DFT results

barium hydride (Pnma, #62), Sr_Ba center, 1 out of 8 by PBE0 => calculated widest band gap in the vicinity of the Fermi level 4.464 eV, calculated electronic gap between occupied and empty levels 4.464 eV
ordered ZnSe0.5Te0.5 (P3m1, #156) by HSE06 => calculated widest band gap in the vicinity of the Fermi level 1.432 eV, calculated electronic gap between occupied and empty levels 1.432 eV [observed: ZnSe0.5Te0.5 (alloy, F-43m): band gap = 2.12 eV]
Ga2AlN3 (Cm, #8) by PBEsol+D3(BJ) => calculated widest band gap in the vicinity of the Fermi level 2.403 eV, calculated electronic gap between occupied and empty levels 2.403 eV [observed: Ga2AlN3 (alloy, P63mc): band gap = 4.09 eV (film, photoluminescence peak)]
ZrHf3O8 (P2/m), neutral O vacancy (site 2 of 4), 24-atom cell by PBE => calculated widest band gap in the vicinity of the Fermi level 2.321 eV, calculated electronic gap between occupied and empty levels 0.998 eV